Calculated properties

Calculations on Sr2ZrNbO6 [P4/mmm] with DFT (PBEsol) yield a ΔHf of -3.11 eV/atom.

Calculations on a sheet of Sb2S3 (+0.8% biaxial strain in its plane) with revPBE+D3(BJ) yield an ionization potential of 5.72 eV.

With DFT (r2SCAN), we obtain for Fe3Co [P4/mmm] a total magnetic moment per atom of 2.45 μ_B/atom. Measurements on Fe0.75Co0.25 (alloy, Im-3m) find a saturation moment per atom of 2.45 μB (magnetization).

Calculations on As1 Nb1 P1 Ta1 [Cm] (-1.5% biaxial strain in the (010) plane) with SevenNet-l3i5 (machine-learned potential) yield a strain energy Es of 6.115 meV/atom and an average of the two in-plane principal stresses (tension taken as positive) of -3.876 GPa.

Calculations on a 2D form of Mo1 S2 with HSE06@PBE yield a theoretical lowest direct bandgap of 2.324 eV.

Calculations on GaAl3N4 [P3m1] with vdW-DF-cx yield a volume of 10.9 Å³ per atom.

With PET-MAD-S 1.6+D3(BJ) (machine-learned potential), we obtain for As1 F6 Sb1 [Pm] (+3.6% shear strain between [100] and [010]) (remark: doubtful: it relaxed to a cell whose proportions differ from the given one's by over 8%) a strain energy Es of 0.502 meV/atom and a shearing stress of 0.269 GPa.

With DFT (PBEsol), we obtain for Ni2 Si2 Y1 [I4/mmm] (at 8 GPa) a volume strain εV of -4.742 %.

With DFT (PBE), we obtain for C3 Ta2 Ti1 [Immm] a lattice parameter a of 3.136 Å, a b of 4.437 Å, a c-axis length of 9.406 Å, a D_calc of 11.31 g/cm³, an avg. NN distance rNN of 2.204 Å and a shortest center-to-vertex distance in the Ti coordination polyhedron of 2.202 Å.

Calculations on SnGe2Te3 [P-3m1] (+1% biaxial strain in the (0001) plane) with DFT (PBEsol) yield a strain component in the direction normal to (0001) of -0.870 %.

With PET-OMat-S (machine-learned potential), we obtain for WMoSi4 [P2] a Hill-averaged shear modulus GH of 129.7 GPa and a modulus of elasticity (Hill average) of 321.2 GPa.

With DFT (PBE), we obtain for M-YTaO₄ (remark: doubtful: it includes the strain energy of another functional's geometry) an energy relative to the P4̄m2 phase of -248.4 meV/atom.

With PBEsol+U, we obtain for Cd1 S6 Sb2 Ti1 [R3] a theoretical band gap of 0.76 eV.

Calculations on wurtzite CdS [P63mc] with DFT (PBEsol) (remark: doubtful) yield an average electronic part of the relative permittivity of 6.285. Experiment gives CdS (P63mc) an electronic permittivity of 5.2 (wurtzite, averaged).

Calculations on C4 Ge1 Sn1 Ta4 [P3m1] with DFT (r2SCAN) yield a lattice parameter a of 3.547 Å, a c-axis length of 14.59 Å, a D_calc of 10.06 g/cm³ and an avg. NN distance rNN of 2.144 Å.

Calculations on ThCr2Si2-type BaPd₂As₂ with DFT (PBEsol) yield a density of states at the Fermi level of 0.411 states/eV per atom.

Calculations on As1 Ga2 In2 P3 [Pmm2] (+1% uniaxial strain along [100]) with DFT (PBEsol) yield a hole eff. mass (directional harmonic avg.) of 0.114 m_e, a strain energy Es of 0.694 meV/atom and an applied uniaxial stress (σ > 0 for tension) of 0.998 GPa.

Calculations on Al1 O6 Sc2 Y1 [P6̄m2] (at 16 GPa) with DFT (LDA) yield a theoretical band gap of 3.45 eV.

With DFT (LDA), we obtain for N2 Ta1 Ti1 [P6̄] a density of states N(E) averaged over approximately EF ± 0.4 eV of 0.356 states/eV per atom.

With PET-MAD-S 1.6 (machine-learned potential), we obtain for S2 Se2 Te1 Zn5 [I4̄m2] (+1% uniaxial strain along [001]) a volume of 22.6 Å³ per atom.

With DFT (PBE), we obtain for Co3 Ni1 Si8 [C2/m] (+2% uniaxial strain along [100]) a lattice parameter a of 12.86 Å, a b of 3.786 Å, a c-axis length of 6.525 Å, a D_calc of 4.894 g/cm³, an avg. NN distance rNN of 2.319 Å and a shortest center-to-vertex distance in the Si coordination polyhedron of 2.313 Å.

Calculations on Al2 As1 In2 Sb3 [Pmm2] (-1.6% biaxial strain in the (100) plane) with DFT (PBEsol) yield a theoretical band gap of 0.42 eV.

With r2SCAN+D3(BJ), we obtain for Ga4As3P [Cm] (-2% biaxial strain in the (001) plane) a hole eff. mass (directional harmonic avg.) of 0.209 m_e, a strain energy Es of 8.680 meV/atom and an average of the two in-plane principal stresses (tension taken as positive) of -3.267 GPa.

With PET-OMat-S (machine-learned potential), we obtain for FeSi-type RuSi [P213] a volume of 13.3 Å³ per atom.